ordered Mg₀.₅Zn₀.₅O in C2/m, #12, at p = 10 GPa | rigid-ion Morse (force field) | average volume per atom: 9 Å3/atom
SnSe2 in R-3m | r2SCAN+D3(BJ) | average volume per atom: 27 Å3/atom [observed: SnSe2 (P-3m1): volume 25.74 Å³/atom (diffraction)]
Cd₂Zn₅Se₇ in R3m, #160 | r2SCAN | electron effective mass: 0.12 m_e
Al5N2P3 in Imm2 | PET-OMat-S (machine-learned potential) | minimum optical phonon frequency ω_min at the Γ point (imaginary modes negative): 116.5 cm^-1
Li4TiSnN4 in C2/m | HSEsol | calculated band gap E_g: 2.4 eV
Mg₃Zn₃S₂Te₃Se in Cm, #8 | r2SCAN | E_form: -1.0 eV per atom
CuAlSn2O6 in R3 | HSEsol (remark: doubtful) | calculated minimum direct energy gap: 1.201 eV
SrI₂ in P6̄2m, #189, using the BaI₂ cell parameters | PBEsol (remark: without LO-TO splitting) | top zone-centre optical mode: 95 cm^-1
ordered In₀.₆Al₀.₄As₀.₆Sb₀.₄ in R3m, #160 | MACE-MPA-0 (machine-learned potential) | G_H: 20.28 GPa | E_VRH: 53.38 GPa | stiffness matrix element C11: 81.19 GPa | stiffness matrix element C12: 33.41 GPa | stiffness matrix element C13: 29.76 GPa | stiffness matrix element C33: 87.40 GPa
ordered YSb₀.₂P₀.₈ in Immm, #71 | PBEsol | average volume per atom: 23 Å3/atom
Zr3Te2 in I4/mmm | optB88-vdW | DOS within ~0.2 eV of E_F: 0.601 states/eV per atom
Mg₂ZnO₃ in P3m1, #156, at p = 12 GPa | HSE06 | calculated minimum direct energy gap: 4.375 eV
ZrSi₄C₅ in I4̄, #82 | HSEsol | calculated minimum direct energy gap: 2.721 eV | hole eff. mass (directional harmonic avg.): 1.221 m_e
Zr₂MoPt in Fm3̄m, #225 | LDA | average volume per atom: 17 Å3/atom
ordered Hg₀.₇₅Zn₀.₂₅S in Amm2, #38, at p = 2 GPa | HSE06 | calculated band gap E_g: 0.9 eV
Sc₂Zr₂Ag in I4/mmm, #139 | MACE-MPA-0 (machine-learned potential) | minimum optical phonon frequency ω_min at the Γ point (imaginary modes negative): 78.01 cm^-1
BaSr₂FeO₅ in Immm, #71 | r2SCAN | net magnetization: 0.4 μB per atom
Bi2Te3-type In₂Te₃, uniaxially strained by +4.5% along [112̄0] | rVV10 | minimum optical phonon frequency ω_min at the Γ point (imaginary modes negative): -29.24 cm^-1
CdIn₂SiO₆ in R3, #146 | optB88-vdW | E_form: -1.9 eV per atom
TiS in P-6m2 | MACE-MPA-0 (machine-learned potential) (remark: without LO-TO splitting) | top zone-centre optical mode: 294 cm^-1
ordered Mg₀.₇₅Cd₀.₂₅O in Cmmm, #65 | DD-r2SCANH | calculated band gap E_g: 5.2 eV
Ba2ScO3Cl in P4/nmm | PBEsol | average volume per atom: 18 Å3/atom
Hf₃GeO₈ in Pmmm, #47 | r2SCAN | minimum optical phonon frequency ω_min at the Γ point (imaginary modes negative): 57.75 cm^-1
Ca4Zn2SbAsBi2 in Cm | r2SCAN | average distance from the Ca site to the atoms in its nearest-neighbour shell: 3.385 Å